Computed values

- WSTe/PtSe2 bilayer: r2SCAN+rVV10 interface binding energy 16.9 meV Å⁻², interlayer spacing 3.67 angstrom, interfacial dipole -0.255 eV
- Cu (110) surface (Im-3m): DFT (r2SCAN) E_surf 1.6 J/m^2; vs lab value: Cu (Fm-3m): mean surface energy 1.65 J/m²
- hexagonal Sr(10-11)/rutile IrO2(101), coincidence cell 4: r2SCAN+rVV10 work of separation per unit area 2.90 J/m^2, shortest nearest-neighbor distance across the interface 2.29 angstrom, contact potential across the interface -2.77 eV
- CuAu(101) on top of matlockite-structured LaOCl(001): r2SCAN+rVV10 (remark: this method failed a lab check: a work of adhesion's change between two substrates) interface separation energy 0.420 J/m^2, Wad (capped at 2γ_metal) 0.415 J/m^2, contact angle (CA) 135 °
- SrHf0.75Zr0.25O3/Sr0.5Pb0.5Hf0.25Ti0.75O3, coherently strained to (001)-oriented PbHf0.25Ti0.75O3: a dielectric-dependent hybrid + SOC valence-band edge of SrHf0.75Zr0.25O3 above that of Sr0.5Pb0.5Hf0.25Ti0.75O3 -1.42 eV, computed bandgap of SrHf0.75Zr0.25O3 6.16 eV, computed bandgap of Sr0.5Pb0.5Hf0.25Ti0.75O3 2.66 eV
- tetragonal TiAl3(101)/monoclinic YNbO4(010): r2SCAN+rVV10 (remark: this method failed a lab check: work of separation) work of separation per unit area 1.75 J/m^2
- cubic TiN(100) on rhombohedral AgInO2(01-12): r2SCAN+rVV10 with HSE06 band edges (remark: this method failed a lab check: a barrier's change between two metals on one substrate) n-SBH -0.241 eV, p-SBH 1.86 eV
- tetragonal Ba2HfS4(001) on cubic Si(111), coincidence cell 3: r2SCAN+rVV10 with HSE06 band edges valence-band edge of Ba2HfS4 above that of Si -1.71 eV, conduction-band edge of Ba2HfS4 above that of Si -1.20 eV
- LaGaO3/CaTiO3 on SrTiO3(001): a dielectric-dependent hybrid + SOC (remark: this method failed a lab check: barrier for electrons) conduction-band edge of CaTiO3 above that of LaGaO3 -1.75 eV
- Cmcm ZrSi(001) on I41/amd BaCu2O2(100), fit 2: r2SCAN+rVV10 (remark: this method failed a lab check: work of separation) work of separation per unit area 1.65 J/m^2
- Zr3Al (Pm-3m): DFT (r2SCAN) cell volume per atom 21 A^3/atom; vs lab value: volume 21.18 Å³/atom (diffraction)
- hexagonal InN(11-20) on tetragonal AgAlSe2(101): r2SCAN+rVV10 with HSE06 band edges valence-band edge of InN above that of AgAlSe2 -0.176 eV, conduction-band edge of InN above that of AgAlSe2 -1.80 eV
- orthorhombic BaB2Se6(001) on tetragonal CuInS2(110): r2SCAN+rVV10 with HSE06 band edges valence-band edge of BaB2Se6 above that of CuInS2 -0.741 eV, conduction-band edge of BaB2Se6 above that of CuInS2 0.661 eV
- TiO2(110) (P42/mnm)/cubic TiCoSb(110): r2SCAN+rVV10 work of separation per unit area 1.24 J/m^2, shortest nearest-neighbor distance across the interface 1.96 angstrom, interfacial dipole 0.717 eV
- InAs0.375P0.625/Zn0.3125Cd0.6875Se on GaSb(110): HSE06 + SOC (remark: this method failed a lab check: barrier for electrons) conduction-band edge of Zn0.3125Cd0.6875Se above that of InAs0.375P0.625 0.186 eV
- fluorite-type PtIn2(111)/WC-type MoP(0001), coincidence cell 3: r2SCAN+rVV10 work of separation per unit area 2.76 J/m^2, shortest nearest-neighbor distance across the interface 2.62 angstrom, contact potential across the interface -0.0332 eV
- CaSc/a-Al2O3 stack: DFT (r2SCAN) (remark: a learned potential made the glass; this method failed a lab check: effective work function on HfO₂) WF_eff 3.23 eV
- bcc Cr(110)/tetragonal FeNi(100): r2SCAN+rVV10 work of separation per unit area 4.47 J/m^2, shortest nearest-neighbor distance across the interface 2.36 angstrom, contact potential across the interface 0.488 eV
- 1L WSi2N4 on an Os(10-10) electrode: r2SCAN+rVV10 with HSE06 band edges (remark: this method failed a lab check: a barrier's change between two contacts, against spectra) n-SBH 1.13 eV, p-SBH 1.56 eV
- tetragonal BaNb4O6(001)/α-V3S(110): r2SCAN+rVV10 work of separation per unit area 2.05 J/m^2, shortest nearest-neighbor distance across the interface 1.93 angstrom, contact potential across the interface -0.259 eV
- monoclinic Ni3Sn4(20-1)/hexagonal LaCu2(10-11): r2SCAN+rVV10 work of separation per unit area 2.40 J/m^2, shortest nearest-neighbor distance across the interface 2.45 angstrom, contact potential across the interface 1.29 eV
- hexagonal NbB2(0001)/trigonal CaZn2P2(0001): r2SCAN+rVV10 shortest nearest-neighbor distance across the interface 2.57 angstrom, interfacial dipole 0.732 eV
- trigonal CaMg2Sb2(0001) on cubic InP(111)B, coincidence cell 2: r2SCAN+rVV10 with HSE06 band edges valence-band edge of CaMg2Sb2 above that of InP 0.0222 eV, conduction-band edge of CaMg2Sb2 above that of InP -0.185 eV
- cubic LaCd(100)/cubic ErSb(100): r2SCAN+rVV10 work of separation per unit area 1.51 J/m^2, shortest nearest-neighbor distance across the interface 3.11 angstrom, contact potential across the interface -1.21 eV
- Ge(111)–Er5Si3 interface: DFT (r2SCAN) γ_int -0.552 J/m^2
- cubic ZrOS(110)/cubic BaSnO3(110): r2SCAN+rVV10 work of separation per unit area 1.84 J/m^2, shortest nearest-neighbor distance across the interface 2.06 angstrom, interfacial dipole 1.10 eV
- cubic AlAs(100) on orthorhombic Mg2SiO4(101): r2SCAN+rVV10 with HSE06 band edges valence-band edge of AlAs above that of Mg2SiO4 3.40 eV, conduction-band edge of AlAs above that of Mg2SiO4 -1.40 eV
- cubic LaPb3(111)/hexagonal CaIn2P2(0001): r2SCAN+rVV10 shortest nearest-neighbor distance across the interface 2.95 angstrom, interfacial dipole -0.753 eV
- Sc7Si2Te2 (Imm2): DFT (r2SCAN) ΔEf -0.9 eV/atom
- orthorhombic Ag2SO4(001) on hexagonal GaN(11-20): r2SCAN+rVV10 with HSE06 band edges valence-band edge of Ag2SO4 above that of GaN -0.318 eV, conduction-band edge of Ag2SO4 above that of GaN -0.354 eV
- W3Ba/a-Al2O3 stack: DFT (r2SCAN) (remark: a learned potential made the glass; this method failed a lab check: effective work function on HfO₂) WF_eff 3.25 eV
- Im-3m Nb(110) on P-4m2 InGaAs2(112) [zincblende (110)]: r2SCAN+rVV10 shortest nearest-neighbor distance across the interface 2.58 angstrom, interfacial dipole 0.255 eV